DFT results

crystal; symmetry; case; functional; remark; result; lab value
Pt2NiCoAl6; P3m1; -; DFT-PBEsol; -; DOS within ~0.2 eV of EF 0.347 states/eV per atom; -
ZrNi2Si2; I4/mmm; +2% biaxial strain in the (100) plane; r2SCAN+SOC; -; DOS within ~0.2 eV of EF 0.588 states/eV per atom; -
Sc2VAsO8; Amm2; +2.25% biaxial strain in the (001) plane, other dimensions held; G0W0+BSE; -; "Eb^exc of the direct-exciton ground state 1.290 eV; lowest dipole-allowed exciton energy 4.470 eV; reflectivity R(λ = 589 nm) 10.93 %; index of refraction at 589 nm 1.988"; -
Fe3Pt2Pd5; P4/mmm; -; WC; -; "spin polarisation in the vicinity of the Fermi level -37.54 %; largest local spin magnetic moment μ_spin 3.121 μB"; -
MoO3-II; P21/m; -0.5% biaxial strain in the (001) plane; r2SCAN+rVV10; -; "median photon energy of the optical transitions 5.900 eV; ΔE vs. the undeformed cell 0.499 meV atom⁻¹; ⟨σ∥⟩ (tension positive) -1.318 GPa"; -
BaTi2O5; Pnma; -0.8% uniaxial strain along [010]; SOGGA11; -; computed E_gap 3.00 eV; BaTi2O5 (C2): optical gap 3.4 eV (roughly, at an unstated temperature, from the optical absorption edge, on a single crystal)
TeAsI; P2_1/m; +1.2% biaxial strain in the (100) plane; r2SCAN+D3(BJ); -; conduction-band effective mass 0.24 m0; -
Ca2HfTiO6; I4/m; +2.4% uniaxial strain along [100]; PBEsol+U; -; "ΔE vs. the undeformed cell 4.534 meV atom⁻¹; uniaxial stress (+ tensile, − compressive) 5.005 GPa"; -
Sr2UCu2S5; C2/m; +1% uniaxial strain along [001]; MACE-MPA-0 (machine-learned potential); -; volume 22.0 Å³/atom; -
SnSi5; P2/c; -; OFR2; -; conduction-band effective mass 0.28 m0; -
Pb4SnS2Se3; R-3m; -1% biaxial strain in the (0001) plane; DFT (r2SCAN); -; "ΔE vs. the undeformed cell 1.461 meV atom⁻¹; ⟨σ∥⟩ (tension positive) -0.809 GPa"; -
InBN2; R3m; on the lattice of GaBN2; HSE06@PBE; -; computed Eg^dir 2.821 eV; -
LuGaH4F2; I4/mmm; -; SevenNet-l3i5 (machine-learned potential); -; "elastic stiffness c11 62.30 GPa; elastic stiffness c12 50.13 GPa; elastic stiffness c13 17.97 GPa; elastic stiffness c33 239.4 GPa; elastic stiffness c44 -1.77 GPa"; -
CrAu5; C2/m; -; PBEsol+SOC; -; "DOS within ~0.4 eV of EF 0.457 states/eV per atom; largest local spin magnetic moment μ_spin 3.564 μB; maximum magnitude of the site-projected orbital moment 0.026 μB"; -
LuCuSn2; P4/nmm; -; DFT-PBEsol; -; bulk modulus B0 79 GPa; -
CdPbO3; R-3; on the lattice of CdSnO3; B1WC; -; computed Eg^dir 1.357 eV; -
Ce2O2S; P-3m1; +3% biaxial strain in the (0001) plane; DFT-PBEsol; -; "largest local spin magnetic moment μ_spin 0.800 μB; ΔE vs. the undeformed cell 19.55 meV atom⁻¹; ⟨σ∥⟩ (tension positive) 5.520 GPa"; -
cubic perovskite lanthanum aluminate; -; -2% biaxial strain in the (001) plane; HSE06@PBE; -; computed E_gap 4.74 eV; unstrained LaAlO3 (phase not stated): band gap 5.8 eV
PdNiGe2; P4mm; -; DFT (r2SCAN); -; heat of formation -0.22 eV per atom; -
CsDyS2; R-3m; on the lattice of CsLuS2; hybrid DFT (HSE06); -; net magnetization 1.25 μB/atom; -
tungsten oxytrichloride (WOCl3); C2/m; -; rev-vdW-DF2; -; volume 21.9 Å³/atom; -
RhSn2; Cmce; +1% uniaxial strain along [100]; DFT-PBEsol; doubtful: the average over energy may be far from the value at the Fermi level itself, and can even change the other way; DOS within ~0.4 eV of EF 0.377 states/eV per atom; -
C4HClN2S2; P2_1/c; at 1.5 GPa; HSEsol; -; computed E_gap 2.17 eV; -
VCoGe; Pnma; +2% biaxial strain in the (100) plane, other dimensions held; DFT (r2SCAN); -; "average distance from each atom to its closest neighbor 2.411 Å; shortest bond length from Ge to its first coordination sphere 2.333 Å; d_max from Ge to its first coordination shell 2.634 Å"; -
CaBiF6; P-3; -; optPBE-vdW; doubtful: it includes the strain energy of another functional's geometry; energy per atom referenced to the R-3 atomic arrangement 109.5 meV atom⁻¹; -
Zr2FeNi9; P4/mmm; -; HISS; -; "DOS within ~0.4 eV of EF 0.211 states/eV per atom; spin polarisation in the vicinity of the Fermi level -4.27 %; largest local spin magnetic moment μ_spin 3.639 μB"; -
CrTa4VB6; P2/m; -; hybrid DFT (HSE06); -; computed E_gap 0.00 eV; -
BiTl2FeO6; R3; -; hybrid DFT (HSE06); not the ground state; net magnetization 0.50 μB/atom; -
SrCa2Tl4O9; R32; -; evGW0@r2SCAN; -; computed Eg^dir 1.116 eV; -
YNbSe4; I4_1/a; at 6 GPa; DFT-PBEsol; -; volume 22.8 Å³/atom; -
BNH5Br; Cmc21; on the lattice of BNH5Cl; HLE17; -; "optical absorption threshold at 10 per micron 7.171 eV; reflectivity R(λ = 589 nm) 5.921 %; index of refraction at 589 nm 1.643; imaginary refractive index (589 nm) 0.000; index of refraction at 193 nm 1.933; imaginary refractive index (193 nm) 0.000"; -
Ti2NbAl; P4/mmm; -; DFT-PBEsol; -; frequency of the lowest Γ-point optical mode (negative values denote imaginary frequencies) 197.4 cm^-1; -